r2SCAN+rVV10 predicts that BaCuCO3F2 in #176 has a magnetic moment of 0.12 Bohr magnetons per atom. r2SCAN predicts that In2CoAc6 in #71 has a crystallographic density D_x of 8.13 g/cm^3, a ΔE vs. competing phases of 50 meV atom⁻¹, a cohesive energy per atom of 3.65 eV atom⁻¹ and a D(E_F) of 0.86 per eV per atom. r2SCAN predicts that CrV2O7 in C2 (element: Li) has an average binding energy E_b of Li in the voids of the host lattice of 4.43 eV atom⁻¹, an average lithium insertion voltage of 4.43 V, a volume expansion upon Li insertion of 2.6 %, an incorporated Li content x (atoms/f.u.) of 1 and an E_hull of the Li-filled phase (that phase excluded from the hull) of -12 meV atom⁻¹. r2SCAN gives GaCo2Nb3 in #227 a volume of 14.9 Å³/atom. r2SCAN+U predicts that MnLiO2 in #14 has a heat of formation of -2.14 eV atom⁻¹. As measured, MnLiO2 (Pmmn) has a formation enthalpy of -839.4 kJ/mol (powder, 300 K). HSE06 gives AlTlSi2S6 in #140 a calculated minimum direct band gap of 3.66 eV. r2SCAN+U predicts that Na5Co3O8 in P1 has a volume of 10.5 Å³/atom. r2SCAN gives AlInSi2O6 in #2 a magnetic moment of 0.00 Bohr magnetons per atom. r2SCAN gives In5CoSr in #123 a shear modulus of elasticity of 35 GPa and an E of 86 GPa. r2SCAN predicts that TiPdTeO6 in #149 has a crystallographic density D_x of 5.93 g/cm^3, a ΔE vs. competing phases of 60 meV atom⁻¹ and a cohesive energy per atom of 4.72 eV atom⁻¹. HSE06 predicts that Cs2TeF6 in #225 has a calculated minimum direct band gap of 5.51 eV, a crystallographic density D_x of 3.92 g/cm^3 and a ΔE vs. competing phases of 60 meV atom⁻¹. r2SCAN predicts that WRu3Ga2 in C2/m has a heat of formation of -0.31 eV atom⁻¹.